Computed values

tetragonal Sc2NbZn (space group P4/mmm), (110) slab, 4.3 Å slab; DFT-r2SCAN; surface energy σ: 1.30 J/m2
tetragonal Rb2SrSnTe4 (space group I-42m), (100) slab, 13.0 Å slab; DFT-HSE06; calculated minimum direct band gap: 2.130 eV
orthorhombic RuCrP2 (space group Pmc2_1); DFT-PBEsol; formation energy per atom: -0.63 eV/atom
tetragonal TaNb2Cd2 (space group I4/mmm); DFT-r2SCAN; lattice parameter along the a axis: 3.384 Å; c-axis lattice parameter: 16.80 Å; crystallographic density Dx: 10.21 g/cm^3; ⟨dNN⟩: 2.860 Å; average distance from Ta to its 8 nearest neighbors: 2.791 Å; average distance from Nb to its 8 nearest neighbors: 2.898 Å
Zr3NbSi4C8 (space group Pm); rev-vdW-DF2; density of states N(E) averaged over approximately EF ± 0.4 eV: 0.231 states/eV per atom
orthorhombic Hf5Ru6Sn (space group Immm), neutral missing hafnium atom (site 3 of 3), 24 atoms per supercell; BEEF-vdW; density of states N(E) averaged over approximately EF ± 0.4 eV: 0.525 states/eV per atom
monoclinic Pt5Al (space group C2/m); SevenNet-l3i5 (machine-learned potential); bulk modulus B: 233 GPa
orthorhombic SrGeOSe2 (space group P2_12_12_1), lanthanum substitutional on strontium, 1 out of 8; optPBE-vdW (remark: doubtful: it includes the strain energy of another functional's geometry); substitution energy: 0.40 eV
orthorhombic Nb6TaMo (space group Cmcm); PET-OMAD-S (machine-learned potential); transverse sound velocity vt of the polycrystalline aggregate: 1.712 km/s; θD^el: 223.8 K
tetragonal NdTe2 (neodymium ditelluride) (space group P4/nmm); PBEsol+SOC (remark: doubtful); density of states N(E) averaged over approximately EF ± 0.4 eV: 1.885 states/eV per atom
tetragonal Zr8Ga2BC (space group P422); DFT-r2SCAN; R at 589 nm: 52.35 %; refractive index n (λ = 589 nm): 2.557; extinction coefficient κ (λ = 589 nm): 2.969; refractive index n (λ = 193 nm): 1.994; extinction coefficient κ (λ = 193 nm): 2.420
cubic MgScCuZn (space group F-43m); DFT-r2SCAN; density of states N(E) averaged over approximately EF ± 0.2 eV: 0.498 states/eV per atom; average vF: 5.632 10⁵ m/s
monoclinic Ga5Al3N6P2 (space group Cm), boron substitutional on aluminum (site 3 of 3), 1 out of 6; DFT-HSE06; substitution energy: 2.65 eV
Fe2Pt3 (space group Fdd2), (010) surface, 9.7 Å film; PBEsol+DMFT; calculated energy band gap: 0.00 eV
Sn2SSe2Te (space group Imm2), (110) surface, 10.9 Å film; DFT-r2SCAN; density of states N(E) averaged over approximately EF ± 0.2 eV: 0.272 states/eV per atom
orthorhombic CeIrSb (space group Pnma), germanium substitutional on antimony, 1 out of 8; DFT-r2SCAN; calculated gap between the highest occupied and lowest unoccupied levels: 0.000 eV
CdI2-type vanadium(II) bromide, sheet, 1 layer thick; HSE06+D3 (remark: not the ground state); calculated energy band gap: 4.01 eV
MgMnCu2S4 (space group I-42m); DFT-r2SCAN; formation energy per atom: -0.81 eV/atom
rhombohedral Sr2RhZn (space group R3m), (11-20) slab, 4.3 Å slab; DFT-PBEsol; surface energy σ: 0.64 J/m2
monoclinic Ag2Al (space group C2/c), (001) slab, 4.6 Å slab; r2SCAN+SOC (remark: doubtful: it includes the strain energy of another functional's geometry); surface energy σ: 0.87 J/m2
trigonal KNiRhCl6 (space group P312), neutral krypton interstitial defect, 27 atoms per supercell; GW (G0W0@r2SCAN) (remark: doubtful); calculated maximum bandgap in the neighbourhood of the Fermi energy: 3.946 eV; calculated gap between the highest occupied and lowest unoccupied levels: 3.946 eV
monoclinic VMoO5 (vanadyl molybdate) (space group Cm), (010) slab, 5.6 Å slab; DFT-r2SCAN; workfunction: 5.47 eV
trigonal AlBN2 (space group P3m1), germanium substitutional on boron, 1 out of 9; DFT-r2SCAN; lattice parameter along the a axis: 2.907 Å; c-axis lattice parameter: 4.672 Å; average distance from the dopant atom to the nearest neighboring atom: 1.843 Å; relative change in volume per atom: 4.024 %
Mg3In2Ga (space group Cmmm), (010) surface, 20.4 Å film; r2SCAN+SOC; workfunction: 3.87 eV
trigonal HfI3 (hafnium triiodide) (space group P-31m), neutral native iodine interstitial, 24-atom supercell, I-rich conditions; DFT (LDA) (remark: doubtful: it includes the strain energy of another functional's geometry); ΔEf: -0.20 eV
rhombohedral Cd5Se3Te2 (space group R3m), (010) slab, 8.8 Å slab; DFT-HSE06; calculated minimum direct band gap: 2.120 eV; vs measured: CdSe0.6Te0.4 (hexagonal, P63mc): band gap = 1.55 eV (film, optical absorption)
Zr5Sn3S (space group P63/mcm), neutral S vacancy, 36-atom cell, from the pure elements; DFT-PBEsol; ΔEf: 2.87 eV
tetragonal Sc4ZrRh5 (space group P4/mmm), hafnium substitutional on zirconium, 1 out of 4; vdW-DF3-opt1 (remark: doubtful: it includes the strain energy of another functional's geometry); substitution energy: -0.26 eV
Ti2TaBi, (110) film, around 12 angstroms thick, outermost bismuth swapped out for arsenic; DFT-PBEsol; workfunction: 4.17 eV
CdZn3O4 (space group I-42m), (100) surface, 9.4 Å film; DFT-HSE06; surface energy σ: 1.98 J/m2
tetragonal RuGa (space group P4/mmm), indium substitutional on gallium, doped with 25% indium and biaxially strained by -1.5% in the (001) plane; MGGAC; density of states N(E) averaged over approximately EF ± 0.4 eV: 0.813 states/eV per atom
VB2 (vanadium diboride), (10-11) film, around 8 angstroms thick, outermost vanadium swapped out for hafnium; mBEEF; workfunction: 3.80 eV